[DFT (PBEsol)] rock-salt calcia (Fm-3m): isotropic shear modulus μ (Hill approximation) = 80.17 GPa, Young's modulus E in the Hill approximation = 195.4 GPa, C11 = 230.0 GPa, C12 = 58.83 GPa, C44 = 76.74 GPa; vs measured: shear modulus 81.4 GPa (rock salt, 298 K, Hill average of single-crystal constants, ultrasonic pulse), Young's modulus 181 GPa (polycrystal, 273 K), C11 221.89 GPa (rock salt, 298 K, sound velocities), C12 60 GPa (lime, single crystal, 298 K), C44 80.6 GPa (lime, single crystal, 298 K)
[GFN1-xTB (tight binding)] Ti3NbN4 (titanium niobium nitride) (Pm-3m): isotropic shear modulus μ (Hill approximation) = 116.2 GPa, Young's modulus E in the Hill approximation = 302.4 GPa, C11 = 426.0 GPa, C12 = 166.7 GPa, C44 = 108.1 GPa, VRH Poisson's ratio = 0.301
[DFT (PBEsol)] diamond cubic elemental silicon: isotropic shear modulus μ (Hill approximation) = 61.62 GPa, Young's modulus E in the Hill approximation = 151.7 GPa, C11 = 156.7 GPa, C12 = 62.40 GPa, C44 = 73.69 GPa; vs measured: shear modulus 64.1 GPa, Young's modulus 165 GPa (single crystal, whisker), C11 166 GPa (diamond, ultrasonic wave propagation), C12 65 GPa (298 K), C44 80 GPa (cubic, single crystal, 298 K, adiabatic)
[r2SCAN meta-GGA] SnN3 (tin nitride) (R-3m): isotropic shear modulus μ (Hill approximation) = 55.16 GPa, Young's modulus E in the Hill approximation = 142.4 GPa, C11 = 197.8 GPa, C12 = 105.8 GPa, C13 = 50.44 GPa, C33 = 215.0 GPa
[PET-OMAD-S (machine-learned potential)] VTa3N4 (vanadium tantalum nitride) (P-6m2): isotropic shear modulus μ (Hill approximation) = 207.5 GPa, Young's modulus E in the Hill approximation = 510.5 GPa, C11 = 577.0 GPa, C12 = 174.0 GPa, C13 = 152.6 GPa, C33 = 733.5 GPa
[PET-OMAD-S (machine-learned potential)] ordered Si0.5Ge0.5 (P-6m2): isotropic shear modulus μ (Hill approximation) = 46.17 GPa, Young's modulus E in the Hill approximation = 115.0 GPa, C11 = 141.0 GPa, C12 = 49.40 GPa, C13 = 34.21 GPa, C33 = 161.6 GPa
[DFT (PBEsol)] AlB3P4 (P-43m): isotropic shear modulus μ (Hill approximation) = 101.8 GPa, Young's modulus E in the Hill approximation = 244.5 GPa, Γ-point frequency of the computational cell's topmost phonon branch = 698.0 cm⁻¹, mixing energy relative to BP and AlP in the F-43m structure = 258.6 meV per atom, VRH Poisson's ratio = 0.201, empirical-model Hv = 15.37 GPa
[SevenNet-0 (machine-learned potential)] InBN2 (P-4m2): isotropic shear modulus μ (Hill approximation) = 58.03 GPa, Young's modulus E in the Hill approximation = 156.4 GPa, C11 = 293.9 GPa, C12 = 79.99 GPa, C13 = 124.3 GPa, C33 = 303.7 GPa
[PET-MAD-S 1.6 (machine-learned potential)] TiRuAgCu intermetallic (I-4m2): isotropic shear modulus μ (Hill approximation) = 44.31 GPa, Young's modulus E in the Hill approximation = 121.6 GPa, C11 = 220.7 GPa, C12 = 213.9 GPa, C13 = 90.56 GPa, C33 = 222.1 GPa
[PET-OMAD-S (machine-learned potential)] perovskite potassium trifluoromagnesate (Pm-3m): isotropic shear modulus μ (Hill approximation) = 45.97 GPa, Young's modulus E in the Hill approximation = 113.7 GPa, C11 = 137.5 GPa, C12 = 39.28 GPa, C44 = 44.00 GPa, VRH Poisson's ratio = 0.237; vs measured: shear modulus 48.8 GPa, C11 138 GPa, C12 44.1 GPa (298 K, ultrasonic pulse superposition), C44 50 GPa (298 K, ultrasonic pulse superposition), Poisson's ratio 0.233 (perovskite, single crystal, 293 K, Hill average of single-crystal constants, ultrasonic pulse)
[MACE-MPA-0 (machine-learned potential)] TaTiRu2 intermetallic (P4/mmm): isotropic shear modulus μ (Hill approximation) = 58.76 GPa, Young's modulus E in the Hill approximation = 162.2 GPa, C11 = 324.5 GPa, C12 = 159.5 GPa, C13 = 203.1 GPa, C33 = 249.2 GPa
[PET-OMAD-S (machine-learned potential)] ordered Li2Te0.75S0.25 (Pm-3m): isotropic shear modulus μ (Hill approximation) = 19.23 GPa, Young's modulus E in the Hill approximation = 47.01 GPa, Γ-point frequency of the computational cell's topmost phonon branch = 421.9 cm⁻¹, mixing energy relative to Li2S and Li2Te in the Fm-3m structure = 27.06 meV per atom, VRH Poisson's ratio = 0.222, aggregate compressional wave velocity VP = 4.107 km/s